cubic InCu₆O₈ (#225) | r2SCAN meta-GGA | site magnetic moment (max.) 0.54 μB | Js 0.05 T | spin polarization ratio at the Fermi energy (absolute value) 4 % | lowest energy among non-FM spin configurations, referenced to FM -44 meV per magnetic atom
cubic Zn₆Mo (#225) | r2SCAN meta-GGA | site magnetic moment (max.) 0.15 μB | Js 0.02 T | spin polarization ratio at the Fermi energy (absolute value) 72 % | lowest energy among non-FM spin configurations, referenced to FM 4 meV per magnetic atom
monoclinic Mn₃CuBr₈ (#12) | r2SCAN+U+rVV10 | site magnetic moment (max.) 4.54 μB | Js 0.00 T | lowest energy among non-FM spin configurations, referenced to FM -7 meV per magnetic atom
trigonal Nb₂HgTe₄ (#156) | r2SCAN+rVV10 (remark: the magnetic order is undecided) | site magnetic moment (max.) 0.63 μB | Js 0.00 T | spin polarization ratio at the Fermi energy (absolute value) 0.00 % | lowest energy among non-FM spin configurations, referenced to FM -1 meV per magnetic atom
FeTaO4 (P2/c) | r2SCAN meta-GGA | site magnetic moment (max.) 3.92 μB | Js 0.00 T | lowest energy among non-FM spin configurations, referenced to FM -25 meV per magnetic atom [measured: FeTaO4 (P42/mnm): ordered moment 2.96 μB (for Fe, 77 K)]
orthorhombic WInO₄ (#65) | r2SCAN meta-GGA (remark: the magnetic order is undecided) | site magnetic moment (max.) 0.43 μB | Js 0.16 T | lowest energy among non-FM spin configurations, referenced to FM 0.0 meV per magnetic atom
monoclinic V₃Mg₂O₈ (#12) | r2SCAN+U | site magnetic moment (max.) 0.81 μB | Js 0.00 T | lowest energy among non-FM spin configurations, referenced to FM -30 meV per magnetic atom
tetragonal BiY₂ (#139) | r2SCAN+rVV10 | site magnetic moment (max.) 0.43 μB | Js 0.16 T | spin polarization ratio at the Fermi energy (absolute value) 7 % | lowest energy among non-FM spin configurations, referenced to FM 10 meV per magnetic atom
monoclinic BaCo₂(PO₄)₂·H₂O (#5) | r2SCAN+U | site magnetic moment (max.) 2.60 μB | Js 0.00 T | lowest energy among non-FM spin configurations, referenced to FM -7 meV per magnetic atom
monoclinic V₃Ti₅Li₄O₁₆ (#10) | r2SCAN+U (remark: the magnetic order is undecided) | site magnetic moment (max.) 1.84 μB | Js 0.00 T | lowest energy among non-FM spin configurations, referenced to FM -12 meV per magnetic atom
rhombohedral NiSr₂Si (#160) | r2SCAN meta-GGA (remark: the magnetic order is undecided) | site magnetic moment (max.) 0.09 μB | Js 0.01 T | spin polarization ratio at the Fermi energy (absolute value) 11 % | lowest energy among non-FM spin configurations, referenced to FM 0.0 meV per magnetic atom
orthorhombic AlFeSi (#64) | r2SCAN meta-GGA | site magnetic moment (max.) 1.66 μB | Js 0.00 T | spin polarization ratio at the Fermi energy (absolute value) 0.00 % | lowest energy among non-FM spin configurations, referenced to FM -50 meV per magnetic atom
orthorhombic VMnO₄ (#74) | r2SCAN+U | site magnetic moment (max.) 3.28 μB | Js 0.00 T | lowest energy among non-FM spin configurations, referenced to FM -36 meV per magnetic atom
trigonal YLa₂C (#164) | r2SCAN meta-GGA | site magnetic moment (max.) 0.65 μB | Js 0.00 T | spin polarization ratio at the Fermi energy (absolute value) 0.00 % | lowest energy among non-FM spin configurations, referenced to FM -14 meV per magnetic atom
YCr(BO3)2 (R-3) | HSE06 hybrid DFT (remark: the magnetic order is undecided) | site magnetic moment (max.) 2.49 μB | Js 0.00 T | lowest energy among non-FM spin configurations, referenced to FM 0.0 meV per magnetic atom
Ba5Ga2Bi (I4/mcm) | r2SCAN meta-GGA (remark: the magnetic order is undecided) | site magnetic moment (max.) 0.11 μB | Js 0.08 T | spin polarization ratio at the Fermi energy (absolute value) 26 %
cubic NiRe₃Ti₄ (#229) | r2SCAN meta-GGA (remark: the magnetic order is undecided) | site magnetic moment (max.) 0.34 μB | Js 0.04 T | spin polarization ratio at the Fermi energy (absolute value) 5 % | lowest energy among non-FM spin configurations, referenced to FM 3 meV per magnetic atom
orthorhombic Y₂SiH (#63) | r2SCAN meta-GGA | site magnetic moment (max.) 0.09 μB | Js 0.11 T | spin polarization ratio at the Fermi energy (absolute value) 59 %
WFeBa₂O₆ double perovskite (#225) | r2SCAN meta-GGA | site magnetic moment (max.) 3.65 μB | Js 0.35 T | spin polarization ratio at the Fermi energy (absolute value) 100 % [measured: WFeBa2O6 (I4/m): ordered moment 3.49 μB (for Fe, 10 K, neutron powder diffraction)]
tetragonal Pd₇MnGe₂ (#139) | r2SCAN meta-GGA | site magnetic moment (max.) 4.27 μB | Js 0.00 T | spin polarization ratio at the Fermi energy (absolute value) 0.00 % | lowest energy among non-FM spin configurations, referenced to FM -25 meV per magnetic atom
orthorhombic MnCuPO₄ (#63) | r2SCAN+U | site magnetic moment (max.) 4.27 μB | Js 0.00 T | lowest energy among non-FM spin configurations, referenced to FM -12 meV per magnetic atom
L11 PdPt (R-3m) | r2SCAN meta-GGA (remark: the magnetic order is undecided) | site magnetic moment (max.) 0.40 μB | Js 0.28 T | spin polarization ratio at the Fermi energy (absolute value) 29 % | lowest energy among non-FM spin configurations, referenced to FM 3 meV per magnetic atom
ZnNiSi2O6 (C2/c) | r2SCAN+U | site magnetic moment (max.) 1.72 μB | Js 0.00 T | lowest energy among non-FM spin configurations, referenced to FM -1 meV per magnetic atom
DyScSb (P4/nmm) | r2SCAN meta-GGA (remark: 4f moments left out; the magnetic order is undecided) | site magnetic moment (max.) 0.29 μB | Js 0.05 T | spin polarization ratio at the Fermi energy (absolute value) 24 % | lowest energy among non-FM spin configurations, referenced to FM 1 meV per magnetic atom